Computed values

Crystal, Symmetry, System, Theory, Remark, Result, expt.
Pb2TiSnO6, I4mm, +1% uniaxial strain parallel to [100], SevenNet-l3i5 (machine-learned potential), -, average volume per atom 13.5 Å^3/atom, -
VSn2S6, P-3m1, -, DFT (LDA), -, total magnetic moment per atom 0.11 μ_B/atom, -
Ba4As3, I-43d, -3% uniaxial strain parallel to [001], PET-OMat-S (machine-learned potential), -, average volume per atom 35.8 Å^3/atom, -
Ta2O5, Cmmm, biaxially strained by +1% in the (100) plane, GW (G₀W₀@PBE), -, theoretical band gap E_g 3.38 eV, unstrained Ta2O5 (phase not stated): band gap = 4.2 eV (300 K)
CdZn3S2Se2, R3m, biaxially strained by -1.2% in the (11-20) plane, r2SCAN+D3(BJ), -, theoretical E_g^dir 1.870 eV, -
ordered Mg0.5Zn0.5O, I-42d, -, GW (G₀W₀@PBE), -, theoretical band gap E_g 3.83 eV, "Mg0.5Zn0.5O (alloy, P63mc): band gap = 4.5 eV (film)"
Cs2ZnSeSO6, R-3m, biaxially strained by -0.5% in the (0001) plane, DFT-PBEsol, -, theoretical E_g^dir 3.843 eV, -
ZnGeVO4, Pnma, -, PBE+U, -, average volume per atom 12.0 Å^3/atom, -
cubic KCdF3, -, at 12 gigapascals, SevenNet-l3i5+D3(BJ) (machine-learned potential), -, average volume per atom 15.2 Å^3/atom, KCdF3 (Pnma) at ambient pressure: volume = 16.13 Å³/atom (diffraction)
IrCo5, Amm2, at 3 gigapascals, DFT-PBE, -, maximum distance from Ir to its first-shell neighbors 2.581 Å; dilatation ΔV/V -1.325 %, -
B2 NiAl, -, +1% uniaxial strain parallel to [111], EAM (force field), -, average volume per atom 11.4 Å^3/atom, unstrained NiAl (Pm-3m): volume = 11.96 Å³/atom (diffraction)
Mg2TiSiO6, R3, biaxially strained by +1.6% in the (10-10) plane, PET-MAD-S 1.6 (machine-learned potential), -, ΔE vs. the undeformed cell 5.422 meV/atom; avg. in-plane stress (+ = tension) 5.534 GPa, -
Pb2GeSe3, P-3m1, -, DFT (LDA), without LO-TO splitting, highest Γ-point phonon frequency 172 cm^-1, -
rock-salt SrS, Fm-3m, -, DFT (LDA), -, reciprocal of the direction-averaged inverse hole effective mass 0.503 m_e, -
TiVGe4, F222, -, DFT-PBE, -, formation energy -0.28 eV/atom, -
HfZrS2Se2, P3m1, biaxially strained by -1.2% in the (0001) plane, r2SCANh, -, theoretical E_g^dir 1.954 eV, -